Simulation summary

| crystal | space group | system | theory | remark | result | expt. |
|---|---|---|---|---|---|---|
| hafnium tantalum boride (HfTaB4) | P6/mmm | - | BEEF-vdW | doubtful | average DOS within approximately ±0.4 eV of the Fermi level 0.245 states/eV per atom | - |
| magnesium vanadium oxide (MgV2O4) | I41/amd | - | SCAN+rVV10 | not the ground state | average DOS within approximately ±0.4 eV of the Fermi level 0.509 states/eV per atom; degree of spin polarisation around EF 99.82 %; maximum local spin moment 1.835 μ_B | ordered moment 0.7 μB (for V, neutron diffraction) |
| purple plague (AuAl2) | - | - | PBEsol | - | average DOS within approximately ±0.4 eV of the Fermi level 0.295 states/eV per atom | - |
| lanthanum gold zinc arsenide (LaAuZnAs2) | P3m1 | Ga_Zn center, site fraction 1/9 | r²SCAN+D3(BJ)-ATM+SOC | - | average DOS within approximately ±0.4 eV of the Fermi level 0.143 states/eV per atom | - |
| Nb6VPt | I4/mmm | neutral V-on-Nb antisite (next to 12 Nb, 1 Pt and 1 V), 32-atom cell | r²SCAN+SOC | - | average DOS within approximately ±0.4 eV of the Fermi level 0.899 states/eV per atom | - |
| intermetallic NiAl | I41/amd | - | r²SCAN+rVV10+SOC | - | average DOS within approximately ±0.4 eV of the Fermi level 0.261 states/eV per atom | - |
| TaW3S4Se4 | Cm | Sb_Se center (site 1 of 4), 12.5% Sb doping | rVV10 | - | average DOS within approximately ±0.4 eV of the Fermi level 0.293 states/eV per atom | - |
| intermetallic Ni5Sn | R32 | neutral V_Ni center (next to 10 Ni and 2 Sn), 24-atom host supercell | PBEsol | - | average DOS within approximately ±0.4 eV of the Fermi level 1.507 states/eV per atom; degree of spin polarisation around EF -10.18 %; maximum local spin moment 0.202 μ_B | - |
| intermetallic Ca3Au2Zn9 | C2/m | - | MS-B86bl | - | average DOS within approximately ±0.4 eV of the Fermi level 0.375 states/eV per atom | - |
| calcium nickel zinc antimonide (Ca3Ni2Zn2Sb4) | P-3m1 | - | r²SCAN+SOC | - | average DOS within approximately ±0.4 eV of the Fermi level 0.521 states/eV per atom | - |
| LaMnRuC2 | I-4m2 | neutral Ru vacancy, 25-atom cell | N12 | - | average DOS within approximately ±0.4 eV of the Fermi level 0.718 states/eV per atom; degree of spin polarisation around EF -22.59 %; cell spin magnetic moment 6.192 μ_B; maximum local spin moment 1.426 μ_B | - |
| tungsten tin sulfide (WSnS4) | - | Cr_Sn center in a sheet, site fraction 1/6 | r2SCAN | doubtful | average DOS within approximately ±0.4 eV of the Fermi level 0.276 states/eV per atom | - |
| intermetallic Pd5Zn6 | C2/m | Ni_Pd center (site 3 of 3), site fraction 1/15 | r2SCAN | - | average DOS within approximately ±0.4 eV of the Fermi level 0.298 states/eV per atom | - |
| GeSiC | I-4m2 | Ga_Si center, site fraction 1/10 | r²SCAN+SOC | - | average DOS within approximately ±0.4 eV of the Fermi level 0.102 states/eV per atom | - |
| CeS2 | P4/nmm | I substituting for S (8-fold site), 1 in 16 | r2SCAN | - | average DOS within approximately ±0.4 eV of the Fermi level 0.691 states/eV per atom; degree of spin polarisation around EF 75.07 %; maximum local spin moment 0.935 μ_B | - |
| ScTi7In2C4P2 | Aem2 | far pair | HSE06 | - | average DOS within approximately ±0.4 eV of the Fermi level 0.375 states/eV per atom | - |
| intermetallic ZrNi2Cu | I4/mmm | - | HISS | - | average DOS within approximately ±0.4 eV of the Fermi level 0.303 states/eV per atom | - |
| TaNbMoRh | F-43m | neutral Mo-on-Ta antisite, 32-atom cell | r2SCAN | - | average DOS within approximately ±0.4 eV of the Fermi level 0.824 states/eV per atom | - |
| rutile RuO2 | - | C_O center, site fraction 1/16 | HISS | - | average DOS within approximately ±0.4 eV of the Fermi level 0.053 states/eV per atom | - |
| Ti10VSb5 | C2 | neutral Sb vacancy (next to 8 Ti and 2 V), 32-atom cell | PBEsol | doubtful: the average over energy may be far from the value at the Fermi level itself, and can even change the other way | average DOS within approximately ±0.4 eV of the Fermi level 1.059 states/eV per atom | - |
| A15 Cr3Ir | - | - | HSEsol | - | average DOS within approximately ±0.4 eV of the Fermi level 0.896 states/eV per atom | - |
| Zr10AlSn5 | Amm2 | far pair | PBEsol | - | average DOS within approximately ±0.4 eV of the Fermi level 0.625 states/eV per atom; energy change ΔE on forming the pair from isolated defects 0.036 eV | - |
| zirconium silicide (Zr2Si) | I4/mcm | Zn_Zr center, site fraction 1/16 | PBEsol | - | average DOS within approximately ±0.4 eV of the Fermi level 0.653 states/eV per atom | - |
| calcium tantalum oxide (Ca6TaO8) | I4/mmm | F_O center (6-fold site), site fraction 1/16 | HSE06 | - | average DOS within approximately ±0.4 eV of the Fermi level 0.261 states/eV per atom | - |